Nb3Ag (Pm-3m) | DFT-PBEsol | softest optical mode frequency at q = 0 (negative if unstable): 142.8 cm⁻¹
delta′-NbN (P63/mmc), at 5 GPa | vdW-DF-cx | DOS near E_F (about ±0.2 eV): 0.198 states/eV per atom | mean Fermi velocity ⟨v_F⟩: 4.694 10⁵ m/s
ordered Si0.5Ge0.5ZrO4 (Pmm2), at 2 GPa | PBE+D3(BJ) (remark: doubtful) | harmonic mean of the directional hole effective masses: 1.385 mₑ
TaVCN (P-6) | PET-OMat-S (machine-learned potential) | formation energy: -0.58 eV/atom
ordered Hf0.4Zr0.2Ti0.4N (R-3m), +0.75% [0001] uniaxial strain | DFT-PBE | average strain perpendicular to the loading direction: -0.216 %
AlN | PET-OMat-S (machine-learned potential) | B_0: 190 GPa [experiment: bulk modulus 207.9 GPa (wurtzite)]
Cs2CoP2O7 (P-421m) | PBE+U | cell volume per atom: 17.9 Å^3/atom
Na4Ag2Fe3O6 (C2/c) | PBE+U | largest local spin magnetic moment μ_spin: 3.680 μB
3R-MoSSe (R3m), +3% [11-20] uniaxial strain | GFN1-xTB (tight binding) | softest optical mode frequency at q = 0 (negative if unstable): 161.2 cm⁻¹
ZnS (P63mc), +1.6% biaxial strain parallel to (0001) | DFT-PBEsol | cell volume per atom: 19.6 Å^3/atom [experiment: unstrained ZnS (8-layer polytype, P63mc): volume 19.71 Å³/atom (diffraction)]
Zr2TiPdSi4 (Pm), +3% [001] uniaxial strain | DFT-PBEsol | cell volume per atom: 16.0 Å^3/atom
Sr2TiRuO6 (I4/m), -1.2% biaxial strain in the (001) plane | DFT-PBE | cell volume per atom: 12.0 Å^3/atom
NiSi2 (Fm-3m), +3% biaxial strain parallel to (001) | DFT (LDA) | cell volume per atom: 12.9 Å^3/atom [experiment: unstrained NiSi2 (Fm-3m): volume 13.17 Å³/atom (diffraction)]
Hf3Se5Te, nanosheet, uniaxially strained by -1.6% along a shortest lattice vector | DFT-PBE | nearest-neighbor distance averaged over all atoms: 2.694 Å | thickness t measured between outermost atomic centres: 3.433 Å | min. Se–1NN distance: 2.666 Å | first-shell Se bond distance (max.): 2.686 Å | lateral strain ε_lat (in-plane): 0.336 %
PbSi5C3Ge3 (P3m1), in the NbSi5C3Ge3 lattice | rev-vdW-DF2 | nearest-neighbor distance averaged over all atoms: 2.196 Å | average Pb-site bond length (10 nearest neighbors): 3.097 Å
IrNi3Si4 (Pm) | DFT (r2SCAN) | average Ir-site bond length (10 nearest neighbors): 2.549 Å